Simulation summary

| Compound | Space group | Case | measured | Method | Remark | Result |
|---|---|---|---|---|---|---|
| Nb1 S4 W1 | #8 | two-dimensional (2D) nanosheet, thickness 1 layer | - | RPBE | - | density of states within about 0.2 eV of the Fermi level 0.459 states/eV per atom |
| HfPtSi | Pnma | neutral Si-on-Pt antisite, 24-atom cell | - | GGA-PBE | - | mean outward shift of the defect site's first shell of neighbours -0.015 Å; largest shift of a host atom 0.227 Å |
| VTaO4 | I-4m2 | - | - | GGA-PBEsol | - | formation energy -2.64 eV/atom |
| Mo5 W1 | #10 | (100) face, slab thickness = 10.9 Å | - | GGA-PBEsol | - | mean distance to the nearest neighbour 2.578 Å; distance between the film's outermost nuclei 9.453 Å; shortest distance between two atoms 2.448 Å |
| tetragonal tungsten silicide | - | (110) face, slab thickness = 11.4 Å | - | LDA | - | density of states within about 0.2 eV of the Fermi level 0.474 states/eV per atom |
| Ir (iridium) | - | - | - | r²SCAN | - | density of states within about 0.2 eV of the Fermi level 0.926 states/eV per atom; mean Fermi velocity 7.849 10⁵ m/s |
| N-phase sodium metaniobate | - | (112̄0) face, slab thickness = 8.2 Å | - | GGA-PBE | - | electron affinity 4.25 eV |
| ordered Ga₀.₂₅Al₀.₇₅P₀.₂₅Sb₀.₇₅ | #8 | (010) face, slab thickness = 6.3 Å | - | HSE06 | doubtful: the step to a band edge, which was taken from another method's bands, may not hold here | computed band gap 0.51 eV |
| Lu1 Ni3 Sb3 Y2 | #156 | (112̄0) face, slab thickness = 4.5 Å | - | GGA-PBE | - | ionization energy 3.48 eV |
| Bi3 Sb1 Te6 | - | two-dimensional (2D) nanosheet | - | GGA-PBE | - | electron affinity 4.46 eV |
| NaCl-type lithium bromide | - | (001) face, slab thickness = 8.3 Å | - | r²SCAN | - | ionization energy 6.91 eV |
| InGaS2 | P-3m1 | sheet, 2 layers | - | PBE0@PBE | - | computed smallest direct gap 3.084 eV |
| hexagonal caesium magnesium chloride | #194 | (112̄0) face, slab thickness = 11.2 Å | - | GGA-PBEsol | - | ionization energy 6.50 eV |
| Al5 As2 Ga1 Sb4 | #6 | - | - | PET-MAD-S 1.6 (machine-learned potential) | - | shear modulus (Hill average) 31.80 GPa; Young's modulus (Hill average) 80.06 GPa; highest zone-centre vibration of the computed cell 355.6 cm⁻¹; energy of mixing from GaAl5As6 and GaAl5Sb6 in the Pmm2 structure 18.18 meV/atom; Poisson's ratio (Hill average) 0.259; Vickers hardness (empirical estimate) 4.801 GPa |
| BaSr3In2Ta2O12 | I4mm | - | - | GGA-PBE | - | volume 14.4 Å³/atom |
| ordered AgAsS₁.₅Te₀.₅Se | #8 | - | - | r²SCAN | doubtful: it includes the strain energy of another functional's geometry | energy of mixing from Ag2As2S3Te3 and Ag2As2S3Se3 in the Cm structure 2.420 meV/atom |
| ordered Sn₀.₂₅Ge₀.₇₅O | - | two-dimensional (2D) nanosheet | - | GGA-PBEsol | doubtful | ionization energy 5.44 eV |
| WO₃ (tungstia) | #113 | neutral tungsten vacancy (V_W), W-rich limit, 32-atom supercell | - | revPBE | doubtful: it includes the strain energy of another functional's geometry | formation energy 12.01 eV |
| Al1 As3 Ga2 | #36 | (010) face, slab thickness = 10.4 Å | - | r²SCAN | - | computed band gap 1.53 eV |
| Cr1 Mn2 Se3 | #71 | (100) face, slab thickness = 7.4 Å | - | GGA-PBEsol | - | net magnetic moment 2.18 μB/atom |
| Al3 Bi1 O6 | #146 | tin at the bismuth position (Sn_Bi), 1 of 4 replaced | - | GGA-PBE | - | lattice constant a 5.127 Å; lattice constant c 13.55 Å; mean distance from the doped site to its 6 nearest neighbours 2.300 Å; change in volume per atom -0.703 % |
| hcp palladium | #194 | - | Pd (Fm-3m): volume 14.75 Å³/atom (diffraction) | EAM (force field) | - | volume 14.8 Å³/atom |
| H1 Se1 Y1 | #187 | (112̄0) face, slab thickness = 7.6 Å | - | GGA-PBE | - | computed smallest direct gap 1.727 eV |
| ordered GaAs₀.₂Sb₀.₈ | #44 | (100) face, slab thickness = 4.3 Å | - | MACE-MPA-0 (machine-learned potential) | - | surface energy 0.38 J/m2 |